First-principles data

Crystal & Symmetry & Case & Method & Result & expt. \\
\hline
Na2Ti4O9 & C2/m & - & r2SCAN & formation enthalpy -3.06 eV atom⁻¹ & - \\
Sr2AgScO4 & P4/mmm, No. 123 & - & r2SCAN & formation enthalpy -2.69 eV atom⁻¹ & - \\
AgMg2InS4 & Pmn21, No. 31 & - & r2SCAN & electronic part of the relative permittivity at the r²SCAN level 4.75 & - \\
Zn2SnGeP4 & I-4, No. 82 & - & HSE06 & volume per atom 21.4 Å3/atom & - \\
Mg4VO5 & I4/m & - & r²SCAN+rVV10 & site magnetic moment (max.) 2.16 μ_B; net magnetization 0.00 T; FM stabilisation energy against the most favourable competing order -55 meV per magnetic atom & - \\
LiZr4Se8 & R-3m & - & r2SCAN & formation enthalpy -1.58 eV atom⁻¹ & - \\
cryolite-type Na3CrF6 & - & - & r²SCAN+U & volume per atom 12.1 Å3/atom & volume 12.39 Å³/atom (diffraction) \\
Heusler LiNi2Ge & - & - & r2SCAN & density ρ 7.38 g/cm^3; E_compound − E_competing phases 6 meV/atom; crystal binding energy relative to isolated atoms 4.01 eV atom⁻¹; electronic density of states at the Fermi level N(E_F) 0.59 per eV per atom & - \\
Cu2HgSiSeS3 & Cm, No. 8 & - & DD-r²SCANH with spin-orbit coupling & calculated energy gap 1.29 eV & - \\
Zr3Pt3Sb4 & I-43d, No. 220 & Sc on the Pt site & the study of a defect (r²SCAN, against HSE06's band edges) & defect formation energy E_f (E_F at midgap, most favorable chemical potentials) 4.12 eV & - \\
C15 SrIr2 & - & (100) facet & r2SCAN & surface formation energy 1.42 J m⁻² & - \\
BiTa3O9 & Pnma, No. 62 & - & HSE06 & total magnetic moment per atom 0.00 μ_B/atom & - \\